Compound  Space group  System  Theory  Remark  Result  experiment
Co2SnSi  Imm2  -1% biaxial strain in the (100) plane  GGA-PBE  -  density of states N(E) averaged over approximately EF ± 0.4 eV 0.645 states/eV per atom; energy difference ΔE with respect to the unstrained lattice 2.828 meV/atom; ⟨σ∥⟩ (tension positive) -3.042 GPa  -
Al2PAs  P-4m2  -  LDA  -  static k value 10.9  -
PbRuO3  I4/mcm  -  revPBE  -  magnetization M 0.27 μB per atom  -
Mg2Zn2Si4P3N5  P1  uniaxially strained by +2% along [100]  PET-OMat-S (machine-learned potential)  -  volume 14.0 A^3/atom  -
CaCo2Si4O12  C2  -  MACE-MPA-0 (machine-learned potential)  -  volume 11.5 A^3/atom  -
Hf2S2SeTe  -  atomically thin sheet  GGA-PBEsol  doubtful  workfunction 4.92 eV  -
eta-AuSn4  Ccce  -  GGA-PBE  -  volume 26.7 A^3/atom  AuSn4 (Aea2): volume = 24.84 Å³/atom (diffraction)
tetragonal BeSO4  -  at 8 gigapascals  HSE06@PBE  -  theoretical electronic band gap 9.45 eV  -
Ti  Im-3m  -  GGA-PBE  -  volume 17.2 A^3/atom  volume = 17.68 Å³/atom (298 K, diffraction)
AuNiSn2  P-6m2  -3.6% biaxial strain parallel to (0001), zero out-of-plane strain  MACE-MPA-0 (machine-learned potential)  -  energy difference ΔE with respect to the unstrained lattice 35.09 meV/atom; ⟨σ∥⟩ (tension positive) -8.378 GPa  -
TiSnS4  I-4  -  r²SCAN  -  volume 27.0 A^3/atom  -
CaPbTi2O6  Pmm2  -  HSE06  -  theoretical electronic band gap 3.89 eV  -
In5P2As3  Imm2  -  r²SCAN  -  volume 27.4 A^3/atom  -
CsFeBr4  P4/mmm  -  HSE06  -  maximum site-projected spin moment 3.923 Bohr magnetons  -
rutile MgF2  P42/mnm  +1.6% biaxial strain parallel to (001), zero out-of-plane strain  PBE+D3  -  theoretical electronic band gap 6.69 eV  unstrained MgF2 (P42/mnm): band gap = 12.2 eV
HfZr  P-6m2  -1% biaxial strain in the (0001) plane  SevenNet-l3i5 (machine-learned potential)  -  energy difference ΔE with respect to the unstrained lattice 1.369 meV/atom; ⟨σ∥⟩ (tension positive) -0.913 GPa  -